Calculated properties

compound	space group	case	measured	functional	remark	volume [Å³/atom]
Cd4HgS4Te	Imm2	-1% biaxial strain in the (001) plane	-	Stillinger-Weber (force field)	-	26.2
ordered In$_{0.5}$Ga$_{0.5}$N	P3m1	3 GPa	-	hybrid DFT (HSE06)	-	13.2
CoInSb	F-43m	-	-	MACE-MPA-0 (machine-learned potential)	-	19.9
Au3Cu	Pmm2	-	Au3Cu (Pm-3m): volume 15.58 Å³/atom (diffraction)	DFT (r2SCAN)	-	16.3
Cd$_2$MgSTe$_2$	I$\bar{4}$m2	-	-	PET-OMAD-S+D3(BJ) (machine-learned potential)	-	29.4
Ta2AlCo5	C222	-	-	MACE-MPA-0 (machine-learned potential)	-	12.7
Al$_2$S$_2$Te	C2/m	-	-	PET-MAD-S 1.6+D3(BJ) (machine-learned potential)	-	23.4
GePt$_3$Si$_2$TiZr$_2$	Imm2	-	-	hybrid DFT (HSE06)	-	18.3
HNaPRb	P3m1	-	-	hybrid DFT (HSE06)	-	25.1
ordered In$_{0.2}$Al$_{0.8}$N	I$\bar{4}$m2	-	-	r2SCAN+D3(BJ)	-	11.2
ordered InP$_{0.25}$As$_{0.75}$	P3m1	-	-	GFN1-xTB (tight binding)	-	27.6
BaILiO$_6$Sr	R3	-	-	DFT (r2SCAN)	doubtful	13.1
MnFe2Ni	P4/mmm	at 2.5 GPa	-	DFT (PBEsol)	doubtful	10.5
wurtzite zinc telluride	P6$_3$mc	[0001] axis strained uniaxially by +1.5%	unstrained ZnTe (P63mc): volume 27.59 Å³/atom (diffraction)	DFT (LDA)	-	26.9
GeSe2O6	P21/c	+0.5% biaxial strain in the (100) plane	-	DFT (PBEsol)	-	14.1
La2HfO5	C2/c	-	-	DFT (PBEsol)	-	14.9
La$_6$MoO$_{12}$	R$\bar{3}$	2 GPa	-	DFT (r2SCAN)	-	15.8
Al$_2$As$_3$In$_5$P$_4$	R3m	-	-	HISS	-	24.8
CoNZn$_3$	P4/mmm	[001] axis strained uniaxially by -2%	-	SevenNet-0 (machine-learned potential)	-	12.3
GaGeZn$_2$	R3m	-	-	r2SCAN+SOC	-	17.9
L12 Pd$_3$Sn	Pm$\bar{3}$m	(111)-plane biaxial strain: +1.5%	unstrained Pd3Sn (Pm-3m): volume 15.61 Å³/atom (diffraction)	DFT (LDA)	-	15.5
ordered GaAs$_{0.5}$Sb$_{0.5}$	P$\bar{4}$m2	(001)-plane biaxial strain: +2.25%	-	PET-OMAD-S+D3(BJ) (machine-learned potential)	-	25.1
ZrVSn	P4/nmm	-	-	hybrid DFT (HSE06)	-	19.3
AlPSi	P3m1	(0001)-plane biaxial strain: -1.5%	-	PBEsol+D3(BJ)	-	19.6